AlGa3O6 (space group Cm), +1.5% biaxial strain in the (001) plane by GFN1-xTB (tight binding) -> mean atomic volume 11.3 Å³/atom
NbInSr$_2$N$_4$ (space group #12) by PET-MAD-S 1.6+D3(BJ) (machine-learned potential) -> mean atomic volume 13.9 Å³/atom
RhMn$_3$N (space group #221), under 3 GPa by GGA-PBE -> mean atomic volume 10.6 Å³/atom
Ti2GeSi3 (space group Aem2) by r²SCAN -> mean atomic volume 14.6 Å³/atom
GaV$_3$Li$_4$O$_8$ (space group #12) by PBE+U -> mean atomic volume 9.4 Å³/atom
V$_2$Zr (space group #139) by PET-OMat-S (machine-learned potential) -> mean atomic volume 16.7 Å³/atom [experimental value: V2Zr (Fd-3m): volume 17.23 Å³/atom (diffraction)]
NbZrHf$_2$O$_8$ (space group #115), (110) plane strained biaxially by -1% by PET-OMAD-S (machine-learned potential) -> mean atomic volume 10.6 Å³/atom
NiPd (space group #187), (10$\bar{1}$0) plane strained biaxially by -1.5% by CHGNet 0.3.0 (machine-learned potential) -> mean atomic volume 13.2 Å³/atom
inverse perovskite InSc$_3$C by MACE-MPA-0 (machine-learned potential) -> mean atomic volume 18.7 Å³/atom
ScBN2 (space group P-6m2) by r2SCAN+rVV10 -> mean atomic volume 11.0 Å³/atom
Hf$_2$SrSnO$_6$ (space group #38) by r²SCAN -> mean atomic volume 14.0 Å³/atom
rock-salt germanium monosulfide (space group #225) by GGA-PBE -> mean atomic volume 19.9 Å³/atom [experimental value: GeS (Pnma): volume 20.48 Å³/atom (diffraction)]
GaAlBi2 (space group P3m1) by GGA-PBE -> mean atomic volume 33.9 Å³/atom
PbFCl-type samarium oxychloride, (110) plane strained biaxially by +0.8% by PET-OMat-S (machine-learned potential) -> mean atomic volume 18.4 Å³/atom [experimental value: unstrained SmOCl (P4/nmm): volume 17.76 Å³/atom (diffraction)]
SnSiO4 (space group Cmmm), -1.2% biaxial strain in the (010) plane by RPBE -> mean atomic volume 10.3 Å³/atom
ordered InP$_{0.5}$As$_{0.5}$ (space group #122), under uniaxial strain of +1% in the [001] direction by GFN1-xTB (tight binding) -> mean atomic volume 27.3 Å³/atom
W2Mo2S5Se3 (space group Cm) by GFN1-xTB (tight binding) -> mean atomic volume 18.0 Å³/atom
CoFe$_7$ (space group #10), (100) plane strained biaxially by -0.8% by MACE-MPA-0 (machine-learned potential) -> mean atomic volume 11.7 Å³/atom
Sn$_2$ZnMgO$_6$ (space group #146), under 2 GPa by rigid-ion Morse (force field) -> mean atomic volume 11.2 Å³/atom
SnGe2SiO8 (space group Cmm2), -1% biaxial strain in the (001) plane by MACE-MPA-0+D3(BJ) (machine-learned potential) -> mean atomic volume 9.7 Å³/atom
SnCSi$_2$O$_8$ (space group #5), (001) plane strained biaxially by -2.25% by GGA-PBE -> mean atomic volume 12.3 Å³/atom
ordered Sn$_{0.5}$Ge$_{0.5}$ (space group #166) by r²SCAN -> mean atomic volume 29.2 Å³/atom
spinel CoCr2O4 (space group Fd-3m) by MACE-MPA-0 (machine-learned potential) -> mean atomic volume 10.7 Å³/atom [experimental value: volume 10.34 Å³/atom (diffraction)]
AlNaAsI (space group #69), (010) plane strained biaxially by +0.5% by GGA-PBE -> mean atomic volume 28.3 Å³/atom